Calculated properties

[r²SCAN] Fe3Pt [Fm-3m]: calculated bandgap = 0.00 eV
[the RPA on the bulk modulus (on r²SCAN's orbitals)] delafossite CuO2Y [R-3m]: B_0 (RPA) = 122.6 GPa
[r²SCAN+U] RbCrF6 [R-3]: calculated direct gap E_g^dir = 0.85 eV
[r²SCAN+rVV10] BiInTe [Pnma]: net magnetization = 0.00 μB per atom
[r²SCAN] BCo3LaSi [P6/mmm]: ΔH_f = -0.40 eV atom⁻¹
[PBEsol+DMFT at 600 K] ZnMnTi2O6 [R3]: relative DMFT spectral weight of the magnetic ions at the poorer gap edge (taken as 0 for no gap or a gap set by a wide band) = 1 %
[r²SCAN] D024 TiPd3 [P63/mmc]: calculated bandgap = 0.00 eV
[r²SCAN+rVV10] Cu3SiTe4 [I-42m]: shear modulus G = 22 GPa, Young's modulus = 59 GPa
[r²SCAN] AlCTi2 MAX phase (10-11) [P63/mmc]: E_surf = 2.26 J m⁻²
[r²SCAN] SiO2 [Cm], (010) surface: E_surf = 1.46 J m⁻²; vs experimental value: SiO2 (phase not stated): mean surface energy 0.287 J/m²
[r²SCAN+U+rVV10] MnTaOF5·4H2O (1 0 -1) [P21] (remark: perhaps lowered by a distortion): E_surf = 0.24 J m⁻²
[r²SCAN] PdSiTi [Pnma]: K_0 = 179 GPa
[HSE] LiP [P21/c]: calculated direct gap E_g^dir = 1.80 eV
[HSE] magnesium thioaluminate [Fd-3m]: calculated direct gap E_g^dir = 3.53 eV; vs experimental value: MgAl2S4 (Pnma): band gap 4.33 eV (single crystal, 13 K, optical absorption)
[r²SCAN] AsTiZr (1 1 0) [I4/mmm]: E_surf = 1.84 J m⁻²
[r²SCAN] MnO7Sr3Ti [Cmcm]: K_0 = 155 GPa
[HSE] Mn2FeTaO6 [R3]: atomic volume = 11.3 Å3/atom
[r²SCAN+rVV10] CeGa3Pd2 [P6/mmm] (remark: the magnetic order is undecided): maximum local magnetic moment = 0.87 μ_B, μ_0M_s = 0.00 T, absolute DOS spin polarization at E_F = 0.00 %, energy change from FM to the most stable non-FM ordering = -2 meV per magnetic atom
[r²SCAN] Ca2Ge [Pnma], (102) surface: E_surf = 0.82 J m⁻²
[HSE] ramsdellite titanium dioxide [Pnma]: calculated bandgap = 4.13 eV; vs experimental value: TiO2 (phase not stated): band gap 3.0 eV (bulk)
[HSE] CaF4Zn [I41/a]: K_HSE06 = 71.7 GPa, elastic shear modulus μ at the HSE06 level = 26 GPa, elastic modulus E at the HSE06 level = 70 GPa
[r²SCAN] Co3Pt [Pm-3m], (110) surface: E_surf = 2.39 J m⁻²
[r²SCAN] BCoMo [Pnma]: D_calc = 9.11 g/cm³, ΔE vs. competing phases = 5 meV/atom, cohesive energy of the solid = 5.90 eV atom⁻¹, total DOS at the Fermi energy = 0.26 per eV per atom
[r²SCAN] PtSiTi (1 0 1) [Pnma]: work function φ = 4.14 eV